First-principles data

1. CoAu2Cu (C2/m): SevenNet-0 (machine-learned potential) lowest optical phonon at the zone centre (negative if imaginary) 60.01 cm⁻¹
2. L12 Pd3Fe: SevenNet-l3i5 (machine-learned potential) volume 14.8 Å³ per atom
3. Sr6CN2S (P4/mmm): GGA-PBEsol volume 24.4 Å³ per atom
4. In2Al2PAs3 (Pmm2): r²SCAN+rVV10 calculated smallest direct gap 1.393 eV
5. CrFeAl2Ge2 (P-4m2), +1% biaxial strain in the (100) plane: GGA-PBEsol magnetic moment 0.48 μB per atom
6. Y2ScAlO6 (P-6m2), +1% biaxial strain in the (0001) plane: r²SCAN calculated band gap 3.66 eV
7. Sb2Te3 (R-3m): CHGNet 0.3.0+D3(BJ) (machine-learned potential) volume 31.6 Å³ per atom; vs experiment: volume = 31.24 Å³/atom (diffraction)
8. SiGe (R3m), -0.5% biaxial strain in the (11-20) plane: PET-OMat-S (machine-learned potential) energy relative to the unstrained cell 0.616 meV/atom, mean in-plane stress, positive in tension -0.873 GPa
9. CuMnTe2 (R-3m): GGA-PBEsol density of states within about 0.2 eV of the Fermi level 0.323 states/eV per atom, mean Fermi velocity 7.394 10⁵ m/s, spin polarisation near the Fermi level 62.28 %, largest spin moment on one atom 4.454 μB
10. BiInTa2Se8 (P2), at 2 GPa: PBE+D3(BJ) calculated band gap 0.00 eV
11. Hf3TiO8 (I-42m): GGA-PBE hole mass (harmonic mean over directions) 1.654 m_e
12. Cs2AgPBr6 (P4/mmm): WC (remark: doubtful: it includes the strain energy of another functional's geometry) formation energy -1.16 eV per atom
13. IrCuAl2 (P4/mmm): GGA-PBEsol volume 13.1 Å³ per atom
14. SnSSe, 2D sheet: WC (remark: doubtful) electron affinity 5.41 eV
15. ZrTiN2 (P-6m2), -0.75% biaxial strain in the (0001) plane: PET-MAD-S 1.6 (machine-learned potential) energy relative to the unstrained cell 2.117 meV/atom, mean in-plane stress, positive in tension -4.308 GPa
16. Pb2WO5 (C2/m): GGA-PBEsol (remark: without LO-TO splitting) highest zone-center phonon 929 cm⁻¹; vs experiment: highest zone-centre phonon = 923 cm⁻¹ (powder, Raman and infrared spectroscopy)
17. SnSi3 (P-4m2), +3% biaxial strain in the (001) plane: GW (G0W0@LDA) calculated band gap 0.52 eV
18. rock-salt SiC (Fm-3m): WC bulk modulus 244 GPa; vs experiment: SiC (phase not stated): bulk modulus = 213 GPa (ceramic of density 3.12 g/cm3)
19. cubic Ba2BiSbO6, +1.2% biaxial strain in the (001) plane: r²SCAN electron effective mass 0.33 electron masses
20. Cs2BaPbCl6 (P4/mmm): GGA-PBE calculated band gap 2.85 eV
21. GaAlB2N4 (Cm), -1.2% biaxial strain in the (001) plane: GGA-PBEsol lattice constant a 10.38 Å, lattice constant b 2.793 Å, lattice constant c 5.023 Å, density 4.459 g/cm³, mean distance to the nearest neighbour 1.658 Å, shortest distance from N to its first shell of neighbours 1.519 Å
22. AlSb, at 1.5 GPa: PET-OMat-S (machine-learned potential) volume 29.4 Å³ per atom; vs experiment: AlSb (F-43m) at ambient pressure: volume = 28.86 Å³/atom (diffraction)
23. GaAlPSb (Pmm2): LDA calculated band gap 0.27 eV
24. AgCu2Ge (Pm), -4.5% uniaxial strain along [010]: r²SCAN volume 14.3 Å³ per atom
25. Hf2Si2SeS (P4mm): SCAN (remark: without LO-TO splitting) highest zone-center phonon 340 cm⁻¹
26. Ta5NbC6 (C2/m), +1.6% uniaxial strain along [100]: GGA-PBEsol calculated band gap 0.00 eV
27. MgZnGe2O6 (R3): SevenNet-l3i5 (machine-learned potential) lowest optical phonon at the zone centre (negative if imaginary) 122.5 cm⁻¹
28. MgSnO3 (C2/m): GGA-PBEsol volume 12.3 Å³ per atom
29. Cd2FeSiO5 (P4/nmm): PBE+U volume 12.8 Å³ per atom
30. CsCaH3 (Pm-3m), +2% biaxial strain in the (111) plane: LDA hole mass (harmonic mean over directions) 0.710 m_e, energy relative to the unstrained cell 2.737 meV/atom, mean in-plane stress, positive in tension 1.195 GPa
31. Ba4Bi3 (I-43d): MACE-MPA-0 (machine-learned potential) volume 46.0 Å³ per atom; vs experiment: volume = 41.94 Å³/atom (diffraction)
32. K4SnS4 (P-43m): GGA-PBE lowest optical phonon at the zone centre (negative if imaginary) 43.81 cm⁻¹, mean electronic relative permittivity 3.571